{"formula": "NbS₂ (niobium(IV) sulfide)", "sg": "P3̄m1, #164", "xc": "r2SCAN+rVV10", "remark": "doubtful: it includes the strain energy of another functional's geometry", "energy of formation [eV per atom]": -1.19, "lab value": "NbS2 (phase not stated): formation enthalpy -356 kJ/mol (298.15 K)"}
{"formula": "LiGa", "sg": "Fd-3m", "xc": "LDA", "volume [Å³ per atom]": 14.0, "lab value": "volume 14.67 Å³/atom (diffraction)"}
{"formula": "V₂HfSi", "sg": "Fm3̄m, #225", "xc": "r2SCAN+rVV10", "remark": "doubtful", "calculated band gap [eV]": 0.00}
{"formula": "Ir₇Ni", "sg": "C2/m, #12", "case": "(100) in-plane biaxial strain of +2.4%", "xc": "PBEsol", "volume [Å³ per atom]": 14.2}
{"formula": "HfZrN", "sg": "Cmmm, #65", "case": "(100) in-plane biaxial strain of -2.4%", "xc": "PBE", "volume [Å³ per atom]": 15.3}
{"formula": "NiCu", "sg": "P6̄m2, #187", "xc": "r²SCAN", "mean Fermi velocity [10⁵ m/s]": 3.916}
{"formula": "SrAl₂NbO₆", "sg": "P4/mmm, #123", "xc": "MACE-MPA-0 (machine-learned potential)", "shear modulus (Hill average) [GPa]": 123.8, "Young's modulus (Hill average) [GPa]": 304.1, "elastic constant C11 [GPa]": 336.6, "elastic constant C12 [GPa]": 122.5, "elastic constant C13 [GPa]": 105.3, "elastic constant C33 [GPa]": 336.4}
{"formula": "ordered Ga₀.₅Al₀.₅P₀.₅As₀.₅", "sg": "Pmm2, #25", "case": "(001) biaxial strain, ε∥ = +1%, ε⊥ = 0", "xc": "HSE03", "calculated smallest direct gap [eV]": 1.960}
{"formula": "ordered CdS₀.₆Se₀.₄", "sg": "R3m, #160", "case": "(0001) biaxial strain, ε∥ = +2%, ε⊥ = 0", "xc": "revTPSS", "calculated smallest direct gap [eV]": 0.832}
{"formula": "ordered Sn₀.₂₅Si₀.₇₅", "sg": "P4̄m2, #115", "case": "(110) in-plane biaxial strain of +1%", "xc": "GFN1-xTB (tight binding)", "volume [Å³ per atom]": 24.3}
{"formula": "Ba₂RuTaO₆", "sg": "Fm3̄m, #225", "xc": "PBEsol", "longitudinal speed of sound in a polycrystal [km/s]": 6.212, "transverse speed of sound in a polycrystal [km/s]": 3.452, "elastic Debye temperature [K]": 484.9}
{"formula": "GeS", "case": "sheet, on the lattice of GeSe", "xc": "r2SCAN+rVV10", "ionization potential [eV]": 5.27}
{"formula": "AgPb₃", "sg": "Pm3̄m, #221", "xc": "PBE", "bulk modulus [GPa]": 45}
{"formula": "cubic perovskite SrNbO3", "sg": "Pm-3m", "case": "+0.75% biaxial strain in the (110) plane", "xc": "PBE", "density of states within about 0.2 eV of the Fermi level [states/eV per atom]": 0.252, "energy relative to the unstrained cell [meV/atom]": 1.215, "mean in-plane stress, positive in tension [GPa]": 2.100}
{"formula": "GaAl₂PAs₂", "sg": "P3m1, #156", "case": "under 1.5 GPa pressure", "xc": "PBEsol", "remark": "without LO-TO splitting", "top optical phonon [cm⁻¹]": 421}
{"formula": "Na2FeO3", "sg": "Cmc21", "case": "+0.5% biaxial strain in the (001) plane", "xc": "LDA+U", "net moment [μB per atom]": 0.00}